First-principles data

- Ni3Zn5 (P4/mmm): r2SCAN density 8.64 g/cm³, energy relative to competing phases 29 meV/atom, E_coh per atom 2.87 eV per atom, DOS(EF) 0.38 per eV per atom
- HfS3 (P21/m), temperature: 600, doping: 21: scattering in proportion to the density of states in r2SCAN with spin-orbit coupling Seebeck coefficient at 600 K and an electron concentration of 10²¹ cm⁻³ with a scattering rate proportional to the density of states -35 uV/K, Seebeck coefficient at 600 K and a hole concentration of 10²¹ cm⁻³ with a scattering rate proportional to the density of states 85 uV/K
- In3Te4 (R-3m): r2SCAN+rVV10 flat-surface absorptance averaged over the solar spectrum 57 %, plasmonic quality factor −ε1/ε2 at 1064 nm 0.00, reflectance R at λ = 1064 nm 34 %, visible light transmittance of a film 10 nm thick 30 %, reflectivity difference ΔR between polarisations at λ = 1064 nm 28 points
- Ba3YSb2O9 (Immm), gap: G0W0, wavelength: 285, thickness: 500: G0W0 from r2SCAN calculated G0W0 band gap to which the spectrum is shifted 3.44 eV, bandgap calculated with G0W0 3.44 eV
- CuBe2BS4 (Pc), temperature: 300, carriers: holes, doping: 19: AMSET in r2SCAN with spin-orbit coupling AMSET hole drift mobility at T = 300 K 149 cm²/(V s), AMSET thermopower at 300 K for 10¹⁹ cm⁻³ hole doping 317 uV/K
- Be10P2Se7 (P3m1): r2SCAN r2SCAN electronic dielectric constant 6.25
- Cu3Ge4As7 (C2): PBEsol fully quasi-harmonic average linear thermal expansivity at 300 K using the PBEsol functional 6.5 ppm/K, fraction of the positive thermal expansion canceled by negative-Grüneisen modes at 300 K (PBEsol) 27 %
- Li2AlTeI3 (Cm): HSE06 calculated E_gap 3.34 eV
- TlP (P63mc): HSE06 total magnetic moment per atom 0.00 μB per atom
- SmZr2F11 (Ibam): r2SCAN, of the electrons alone, at long wavelengths real part of the refractive index 1.530, birefringence magnitude 0.039
- LaAlSn (P3m1): r2SCAN total magnetic moment per atom 0.00 μB per atom
- CaCoAsF (P4/nmm): r2SCAN density 5.19 g/cm³, energy relative to competing phases -13 meV/atom, E_coh per atom 4.62 eV per atom, DOS(EF) 0.26 per eV per atom
- Hg3In (Pm-3m): PBEsol with the coupling to phonons Sommerfeld coefficient 4.97 mJ/(mol K²)
- Cu4HgTe4 (Immm): r2SCAN+rVV10 spectral width of the hyperbolic region 0.91 eV, metric chroma (C*) 17, lightness in CIE L*a*b* colour space 59, a* (+ red, − green) 12, b* (yellowness/blueness) -12, smallest principal value of ħω_p 0.59 eV
- NbCuGe2 (P4/nmm): r2SCAN volume per atom 15.2 Å^3/atom
- RbFeS2 (Immm): r2SCAN+rVV10 maximum magnetic moment on an individual atom 3.21 Bohr magnetons, magnetic polarization J 0.00 T, FM stabilisation energy against the most favourable competing order -555 meV per magnetic atom [expt.: RbFeS2 (C2/c): ordered moment = 1.83 μB (for Fe, moment slightly tilted from chain axis)]
- Heusler Cu2TiIn (Fm-3m): r2SCAN root mean square Fermi velocity 5.14 10⁵ m/s
- NaSbBr2F2 (P-1): HSE06, on the structure from r2SCAN optical dielectric constant ε∞ calculated with HSE06 3.29
- HfPdAu2 (Pmn2_1): r2SCAN total magnetic moment per atom 0.00 μB per atom
- Cs2P3 (Fmmm): r2SCAN+rVV10 lowest optical phonon frequency ω_opt(Γ) -28 1/cm, maximum zone-center phonon frequency with LO-TO splitting 524 1/cm
- SrCu (P6_3/mmc): PBEsol with the coupling to phonons Sommerfeld coefficient 2.76 mJ/(mol K²)
- PbO (P4/nmm): r2SCAN+rVV10 lowest optical phonon frequency ω_opt(Γ) 86 1/cm, maximum zone-center phonon frequency with LO-TO splitting 491 1/cm, minimum eigenvalue of the static dielectric tensor 8.50
- Nb5Pd4As4 (I4/m): r2SCAN volume per atom 16.2 Å^3/atom [expt.: volume = 15.89 Å³/atom (diffraction)]
- Na2SrGeO4 (I-42m): r2SCAN shear modulus 22.9 GPa, elastic modulus 62.2 GPa